First-principles data

crystal  symmetry  system  theory  remark  result  measured
WNa3O4Cl  #129  -  AM05  -  theoretical least direct gap 4.75 eV  -
cubic Laves phase Ir2Gd  -  -  RPBE  -  lattice constant a 7.653 Å  a = 7.55 Å (diffraction)
ferroelectric Sn2P2S6  -  -  BLYP  it relaxed far from the starting structure  lattice constant a 6.912 Å; lattice constant b 12.490 Å; lattice constant c 14.394 Å; cell angle β 123.72 degrees  a = 6.523 Å (293 K, X-ray powder diffraction, on the paper's own axes)
cubic BaF2  Fm-3m  -  SCAN  -  lattice constant a 6.179 Å  a = 6.199 Å (fluorite)
stephanite (Ag5SbS4)  -  -  r2SCANh  -  theoretical least direct gap 1.60 eV  band gap 1.62 eV (stephanite, powder, diffuse reflectance spectroscopy)
AlAgTe2  #122  -  AM05  -  formation energy -0.29 eV/atom  -
NaGe3P3  #26  -  BLYP  -  volume 25.3 Å³/atom  volume 22.51 Å³/atom (93 K, diffraction)
Ba2TbNbO6  I4/m  -  r2SCAN0  of the electrons alone, at long wavelengths  refractive index 2.01; birefringence 0.0105  -
Sr(OH)2  Pnma  -  MS2  -  lattice constant a 9.831 Å; lattice constant b 3.931 Å; lattice constant c 6.051 Å  -
Cs2SnI6  Fm-3m  -  vdW-DF-cx  without LO-TO splitting  highest zone-center phonon frequency 157 cm-1  -
K2CuGa3Se6  C2/c  -  optB88-vdW  -  theoretical band gap 1.06 eV  -
AuNb3  #223  -  r2SCAN, corrected for spin-orbit coupling  -  formation energy -0.16 eV/atom  -
Ba2Cu3O4Cl2  I4/mmm  -  LDA  -  lattice constant a 5.409 Å; lattice constant c 13.609 Å  a = 5.517, c = 13.808 Å (diffraction)
In2BaO4  #14  -  rVV10  -  theoretical least direct gap 1.11 eV  band gap 2.8 eV (monoclinic, powder, diffuse reflectance)
parascandolaite (MgKF3)  -  on the r2SCAN structure  r2SCAN with independent particles and G0W0's gap  -  electronic permittivity 1.87  electronic permittivity 1.85 (single crystal, infrared reflectivity at room temperature)
griceite (LiF)  -  -  revPBE  -  longitudinal speed of sound 6.78 km/s; transverse speed of sound 4.04 km/s; Debye temperature 632 K  longitudinal speed of sound 7.154 km/s (rock salt, 298 K, adiabatic, Hill average from single-crystal constants, ultrasonic pulse), transverse speed of sound 4.29 km/s (298 K), Debye temperature 740 K (value at 0 K)